{"formula": "mercuric bromoiodide", "sg": "Cmc21, no. 36", "xc": "hybrid DFT (HSE06)", "calculated least direct gap [eV]": 3.12, "experimental value": "HgIBr (alloy, Cmc21): band gap = 2.7 eV (approximate absorption edge from UV-vis diffuse reflectance)"}
{"formula": "At1 F4 K1", "sg": "I4/mcm, no. 140", "xc": "PBE0", "net moment [μB per atom]": 0.00}
{"formula": "Be1 Ir2 Si1", "sg": "P4/mmm, no. 123", "xc": "DFT (r2SCAN)", "density [g/cm³]": 14.76, "cohesive energy [eV/atom]": 6.30, "states at Fermi level [per eV per atom]": 0.303}
{"formula": "Al1 F5 K1 Li1", "sg": "Cmcm, no. 63", "xc": "DFT-PBE", "calculated band gap [eV]": 7.12}
{"formula": "Al2 Gd1", "sg": "Fd-3m, no. 227", "xc": "DFT (r2SCAN)", "density [g/cm³]": 5.72, "energy above competing phases [meV/atom]": -120, "cohesive energy [eV/atom]": 4.30, "states at Fermi level [per eV per atom]": 0.34, "experimental value": "density = 5.689 g/cm³ (X-ray density)"}
{"formula": "Eu3 Ge4", "sg": "Immm, no. 71", "xc": "DFT-PBE", "volume [Å³ per atom]": 25.1}
{"formula": "Cu2 P4 Sr1", "sg": "Fddd, no. 70", "xc": "DFT (r2SCAN)", "density [g/cm³]": 4.44, "cohesive energy [eV/atom]": 3.85, "states at Fermi level [per eV per atom]": 0.123}
{"formula": "boron trihydride", "sg": "P21/c, no. 14", "case": "non-spin-polarized", "xc": "DFT-PBE", "volume [Å³ per atom]": 13.0}